| formula | symmetry | functional | remark | formation energy [eV atom⁻¹] | measured |
|---|---|---|---|---|---|
| Sr4AgCu3 | Pmm2 | MACE-MPA-0 (machine-learned potential) | - | -0.1 | - |
| Rb2Na2AuBr2Cl | P2/m | DFT-r2SCAN | - | -1.5 | - |
| Pb2H6Zn | P21/c | rVV10 | - | 0.3 | - |
| VScO3 | P63/mmc | DFT-r2SCAN | - | -3.0 | - |
| MnTiVS4 | Cm | DFT-PBEsol | - | -1.1 | - |
| SrEu2Al6Ge6 | P-31m | DFT-PBEsol | - | -0.4 | - |
| SrPdSb3 | I4mm | DFT-HSE06 | - | -0.6 | - |
| Ba2IrO4 | P2/m | DFT-r2SCAN | - | -1.9 | - |
| NiCuCl6 | R-3 | DFT-PBEsol | - | -0.4 | - |
| MoCo2Cu | I4/mmm | DFT-PBEsol | - | 0.0 | - |
| MnCoNiAu6 | Cm | SevenNet-0 (machine-learned potential) | - | 0.1 | - |
| Ca3V2O8 | C2 | DFT-PBEsol | - | -2.8 | Ca3V2O8 (R3c): formation enthalpy -3780 kJ/mol (298 K, thermochemical tables) |
| La3YAu4Sn4 | C2/m | BLYP | doubtful: it includes the strain energy of another functional's geometry | -0.7 | - |
| Tm2PdPtSb2 | P-4m2 | PET-OMat-S (machine-learned potential) | - | -1.2 | - |
| C14H10P2 | P21/c | PBEsol+D3 | - | 0.2 | - |
| NbCr2MnO8 | Cm | DFT-HSE06 | doubtful: it includes the strain energy of another functional's geometry | -2.1 | - |